Computed values

orthorhombic WTiO5 (space group Pmc21), +1.5% uniaxial strain along [100] | DFT-PBEsol | unit-cell edge length a 3.432 Å | unit-cell parameter b 11.56 Å | lattice parameter c 5.654 Å | density 4.614 g/cm^3 | average nearest-neighbour interatomic distance 1.792 Å | shortest O–neighbor distance in the first coordination shell 1.722 Å
cubic Pt7Ge (space group Fm-3m) | DFT-r2SCAN | unit-cell edge length a 7.881 Å | density 19.51 g/cm^3 | average nearest-neighbour interatomic distance 2.786 Å
monoclinic C4H8N2O4 (space group C2/m) | HSE06+D3 | unit-cell edge length a 8.019 Å | unit-cell parameter b 10.46 Å | lattice parameter c 4.219 Å | density 1.480 g/cm^3 | average nearest-neighbour interatomic distance 1.125 Å | angle between the a and c axes of the conventional cell 110.0 degrees; vs experiment: a = 8.205, b = 10.506, c = 4.146 Å (X-ray diffraction, on the paper's own axes)
Zr2FeIr2CoAl2 (space group P-4m2), +0.5% uniaxial strain along [001] | DFT-PBEsol | unit-cell edge length a 4.346 Å | lattice parameter c 6.204 Å | density 10.42 g/cm^3 | average nearest-neighbour interatomic distance 2.669 Å | shortest Fe–neighbor distance in the first coordination shell 2.668 Å | longest Fe–X distance (X = first-shell neighbor) 2.668 Å
monoclinic ordered In0.5Ga0.5P0.75Sb0.25 (space group Cm), +1.5% biaxial strain in the (010) plane | DFT-PBEsol | unit-cell edge length a 13.96 Å | unit-cell parameter b 4.054 Å | lattice parameter c 7.252 Å | density 4.794 g/cm^3 | average nearest-neighbour interatomic distance 2.485 Å | shortest In–neighbor distance in the first coordination shell 2.509 Å
tetragonal Ni2LaO4 (space group I41/a) | DFT-r2SCAN | unit-cell edge length a 5.794 Å | lattice parameter c 9.688 Å | density 6.540 g/cm^3 | average nearest-neighbour interatomic distance 1.950 Å
tetragonal ordered Ba0.5Sr0.5TiSn2O6 (space group I4mm), -2% biaxial strain in the (001) plane | DFT-PBEsol | unit-cell edge length a 5.517 Å | lattice parameter c 17.49 Å | density 6.160 g/cm^3 | average nearest-neighbour interatomic distance 2.059 Å | shortest Ba–neighbor distance in the first coordination shell 2.671 Å | longest Ba–X distance (X = first-shell neighbor) 3.125 Å
Pb4SnS4Te (space group R3m) | DFT-PBEsol | unit-cell edge length a 4.227 Å | lattice parameter c 51.70 Å | density 7.492 g/cm^3 | average nearest-neighbour interatomic distance 2.955 Å
ZrSi2 (space group Cmcm), at 20 GPa | DFT-r2SCAN | unit-cell edge length a 3.569 Å | unit-cell parameter b 13.98 Å | lattice parameter c 3.561 Å | density 5.509 g/cm^3 | average nearest-neighbour interatomic distance 2.494 Å | shortest Zr–neighbor distance in the first coordination shell 2.612 Å; vs experiment: ZrSi2 (Cmcm): a = 3.697, b = 14.74, c = 3.666 Å (powder, Debye-Scherrer X-ray diffraction, on the paper's own axes); ZrSi2 (orthorhombic, Cmcm) at ambient pressure: density 4.88 g/cm³ (theoretical density)
trigonal Hg6S4SeTe (space group P3m1), -2% uniaxial strain along [11-20] | DFT-r2SCAN | unit-cell edge length a 4.313 Å | lattice parameter c 21.25 Å | density 7.580 g/cm^3 | average nearest-neighbour interatomic distance 2.595 Å | shortest Se–neighbor distance in the first coordination shell 2.658 Å | longest Se–X distance (X = first-shell neighbor) 2.685 Å
triclinic C18H12N4 (space group P-1), +3% biaxial strain in the (001) plane | HSE06+D3 | unit-cell edge length a 6.607 Å | unit-cell parameter b 7.715 Å | lattice parameter c 7.939 Å | density 1.244 g/cm^3 | average nearest-neighbour interatomic distance 1.140 Å | shortest H–neighbor distance in the first coordination shell 1.082 Å; vs experiment: C18H12N4 (P-1): a = 6.389, b = 7.608, c = 8.311 Å (single crystal, 295 K, single-crystal X-ray diffraction, on the paper's own axes)
trigonal ZnSbAs (space group P3m1), -1.5% biaxial strain in the (0001) plane | DFT-r2SCAN | unit-cell edge length a 3.818 Å | lattice parameter c 5.048 Å | density 6.831 g/cm^3 | average nearest-neighbour interatomic distance 2.692 Å | shortest Sb–neighbor distance in the first coordination shell 2.823 Å | longest Sb–X distance (X = first-shell neighbor) 2.881 Å
GeSc2S4 (space group F222) | DFT-r2SCAN | unit-cell edge length a 7.422 Å | unit-cell parameter b 7.424 Å | lattice parameter c 10.48 Å | density 3.346 g/cm^3 | average nearest-neighbour interatomic distance 2.556 Å
trigonal Zr3SSe3Te2 (space group P3m1), +1.2% biaxial strain in the (0001) plane | r2SCAN+D3(BJ) | unit-cell edge length a 3.867 Å | lattice parameter c 18.93 Å | density 5.405 g/cm^3 | average nearest-neighbour interatomic distance 2.716 Å | shortest S–neighbor distance in the first coordination shell 2.594 Å | longest S–X distance (X = first-shell neighbor) 2.594 Å
monoclinic AlZn2Au8 (space group C2/m), -1% biaxial strain in the (100) plane | DFT-r2SCAN | unit-cell edge length a 14.81 Å | unit-cell parameter b 4.087 Å | lattice parameter c 6.358 Å | density 15.66 g/cm^3 | average nearest-neighbour interatomic distance 2.667 Å | shortest Al–neighbor distance in the first coordination shell 2.654 Å
orthorhombic CuNiLa2 (space group Amm2) | DFT-r2SCAN | unit-cell edge length a 4.482 Å | unit-cell parameter b 3.860 Å | lattice parameter c 11.13 Å | density 6.901 g/cm^3 | average nearest-neighbour interatomic distance 2.795 Å | shortest Ni–neighbor distance in the first coordination shell 2.660 Å
rhombohedral In4Rh3 (space group R-3m) | DFT-r2SCAN | unit-cell edge length a 4.510 Å | lattice parameter c 21.92 Å | density 9.910 g/cm^3 | average nearest-neighbour interatomic distance 2.727 Å
trigonal ordered Hf0.5Zr1.5PbAs (space group P3m1) | DFT-r2SCAN | unit-cell edge length a 3.841 Å | lattice parameter c 14.25 Å | density 9.269 g/cm^3 | average nearest-neighbour interatomic distance 2.756 Å
orthorhombic Ir2MnTa (space group Pmmm), +0.75% biaxial strain in the (001) plane | DFT-PBEsol (remark: not the ground state) | unit-cell edge length a 3.782 Å | unit-cell parameter b 3.905 Å | lattice parameter c 3.861 Å | density 18.07 g/cm^3 | average nearest-neighbour interatomic distance 2.702 Å | shortest Mn–neighbor distance in the first coordination shell 2.702 Å
AlB2-type CrB2 | DFT-PBEsol | unit-cell edge length a 2.956 Å | density 5.511 g/cm^3 | average nearest-neighbour interatomic distance 1.888 Å; vs experiment: a = 2.969, c = 3.066 Å (θ, AlB2 type), density 5.22 g/cm³ (pycnometry)
monoclinic ordered BaCaZnAs0.5P0.5Bi (space group Cm), at 6 GPa | DFT-HSE06 | unit-cell edge length a 17.64 Å | unit-cell parameter b 4.353 Å | lattice parameter c 6.879 Å | density 6.346 g/cm^3 | average nearest-neighbour interatomic distance 2.796 Å | shortest Bi–neighbor distance in the first coordination shell 2.703 Å
monoclinic ordered WSe1.25Te0.75 (space group Cm) | r2SCAN+D3(BJ) | unit-cell edge length a 27.77 Å | unit-cell parameter b 3.385 Å | lattice parameter c 5.846 Å | density 9.313 g/cm^3 | average nearest-neighbour interatomic distance 2.577 Å | angle between the a and c axes of the conventional cell 101.0 degrees
orthorhombic MnCd3S3Se (space group Amm2), +1% biaxial strain in the (001) plane | DFT-PBEsol | unit-cell edge length a 4.161 Å | unit-cell parameter b 8.305 Å | lattice parameter c 11.43 Å | density 4.769 g/cm^3 | average nearest-neighbour interatomic distance 2.485 Å | shortest S–neighbor distance in the first coordination shell 2.410 Å
orthorhombic FeSrN2 (space group Cmce) | DFT-r2SCAN | unit-cell edge length a 5.519 Å | unit-cell parameter b 10.97 Å | lattice parameter c 7.356 Å | density 5.114 g/cm^3 | average nearest-neighbour interatomic distance 1.953 Å | shortest Fe–neighbor distance in the first coordination shell 1.738 Å